At the GFN1-xTB (tight binding) level, trigonal Ge5Si2C in P3m1 shows a cell volume per atom of 20.9 Å³ per atom.
According to DFT (PBEsol), trigonal GeSiCSn in P3m1 has a cell volume per atom of 18.3 Å³ per atom.
At the PET-MAD-S 1.6 (machine-learned potential) level, trigonal Cd3SeTe2 in P3m1 shows a cell volume per atom of 33.1 Å³ per atom.
At the DFT (PBE) level, TiMoCN in P3m1 (+0.5% uniaxial strain along [1-100]) shows a cell volume per atom of 10.3 Å³ per atom.
At the MACE-MPA-0 (machine-learned potential) level, orthorhombic Ge3S2Se in Immm shows a cell volume per atom of 21.1 Å³ per atom.
According to DFT (PBE), tetragonal Zr4Ni3P8 in P-4m2 has a cell volume per atom of 15.2 Å³ per atom.
According to DFT (PBE), LaBiAl2O6 in I-42m has a cell volume per atom of 11.2 Å³ per atom.
According to DFT (PBEsol), Cu2CdWO4 in I4mm (at 4 GPa) has a cell volume per atom of 14.5 Å³ per atom.
According to MACE-MPA-0 (machine-learned potential), monoclinic InGa5P3As3 in Pm (-1.5% uniaxial strain parallel to [100]) has a cell volume per atom of 23.0 Å³ per atom.
Experiment gives unstrained Si (Fd-3m) a volume of 20.02 Å³/atom (diffraction). According to DFT (r2SCAN), β-tin Si in I4_1/amd (+2.4% uniaxial strain parallel to [110]) has a cell volume per atom of 15.4 Å³ per atom.
At the DFT (PBEsol) level, tetragonal WMoO6 in P4mm shows a cell volume per atom of 13.9 Å³ per atom.
According to DFT (r2SCAN), trigonal CdZnO2 in P3m1 (under biaxial strain of -0.5% in the (0001) plane) has a cell volume per atom of 14.0 Å³ per atom.